In7N2P5 (R3m) / DFT-LDA (remark: doubtful: it includes the strain energy of another functional's geometry) / ΔEf -0.1 eV atom⁻¹
Li2AgSn (F-43m) / PET-OMAD-S (machine-learned potential) / mean atomic volume 17 A^3/atom [experimental value: volume 17.58 Å³/atom (diffraction)]
ordered In0.8Al0.2P (I-4m2) / DFT (PBEsol) / me* 0.08 m_0
ordered LiIn0.5Ga0.5Se2 (I-42m) / r2SCAN meta-GGA / ΔEf -1.0 eV atom⁻¹
HfZrPtS6 (P3m1), (0001) plane strained biaxially by +2.25%, remaining dimensions unchanged / rVV10 (remark: without LO-TO splitting) / top zone-centre optical mode 318 cm-1
ordered Ge0.1Sn0.9 (R3m), (0001) biaxial strain, ε = +1.5% / SevenNet-l3i5 (machine-learned potential) / frequency of the lowest Γ-point optical mode (negative values denote imaginary frequencies) 17.65 cm-1
Mg2In3GaO8 (R-3m) / DFT (PBEsol) / elastic Debye temperature θD 478.3 K
RbKAlF5 (Pmmm) / r2SCAN meta-GGA / static dielectric constant 5
FrKCl2 (R-3m) / r2SCAN+D3(BJ) / mean atomic volume 37 A^3/atom
CaMgS2 (P4/mmm) / TASK / me* 0.44 m_0
HfPtPd2 (I4/mmm) / SOGGA / electronic DOS in a window of about ±0.2 eV centered on the Fermi energy 0.420 states/eV per atom / average electron speed at the Fermi level 4.207 10⁵ m/s
Cd5HgS4Te2 (P3m1) / vdW-DF3-opt1 / mean atomic volume 28 A^3/atom
NaGeP (P6_3mc) / r2SCAN+D3(BJ) / calculated bandgap 0.8 eV
BaSnSeO6 (P312) / r2SCAN+D3(BJ) / me* 0.52 m_0
Cl (Cmce) / PET-OMAD-S+D3(BJ) (machine-learned potential) (remark: doubtful: it relaxed to a cell whose proportions differ from the given one's by over 8%) / mean atomic volume 24 A^3/atom [experimental value: volume 28.35 Å³/atom (100 K, diffraction)]
CdZn2Se3 (P3m1) / DFT (PBEsol) / frequency of the lowest Γ-point optical mode (negative values denote imaginary frequencies) 25.63 cm-1 / orientation-averaged phonon thermal conductivity at 300 K 5.314 W/(m K) / κL (⊥ c, 300 K) 5.819 W/(m K) / isotopically pure lattice thermal conductivity κ_pure at 300 K, averaged over x, y and z 5.460 W/(m K)
La2Pd2SiAs (P-6m2), at a pressure of 2 GPa / HSE06 hybrid DFT / frequency of the lowest Γ-point optical mode (negative values denote imaginary frequencies) 49.70 cm-1
ordered Cs0.5Rb0.5HTe (Pm), same cell size and shape as CsRbH2Se2 / DFT (PBEsol) (remark: without LO-TO splitting) / top zone-centre optical mode 1982 cm-1
Co2Ni3Ag (P4/mmm), -0.75% biaxial strain in the (001) plane / DFT (PBEsol) / frequency of the lowest Γ-point optical mode (negative values denote imaginary frequencies) 88.49 cm-1
PbHgSTe (Cm) / DFT (PBEsol) (remark: doubtful: the gap is so narrow that the bands may be inverted) / hole conductivity effective mass (directional harmonic mean) 0.553 m_0
N (Immm), at a pressure of 4.5 GPa / HSE06+D3(BJ) / calculated minimum direct band gap 8.981 eV [experimental value: N2 (Pa-3): optical gap 8.5 eV (film, 6 K, VUV absorption)]
Sn3SSe3Te2 (P3m1), same cell size and shape as Zr3SSe3Te2 / r2SCAN+D3(BJ) (remark: without LO-TO splitting) / top zone-centre optical mode 305 cm-1
Ir2Ni (Immm) / HSE06 hybrid DFT / electronic DOS in a window of about ±0.2 eV centered on the Fermi energy 0.797 states/eV per atom / average electron speed at the Fermi level 4.827 10⁵ m/s
RuB (P-6m2), +2% biaxial strain in the (10-10) plane, other dimensions held / PET-OMAD-S (machine-learned potential) / frequency of the lowest Γ-point optical mode (negative values denote imaginary frequencies) 508.6 cm-1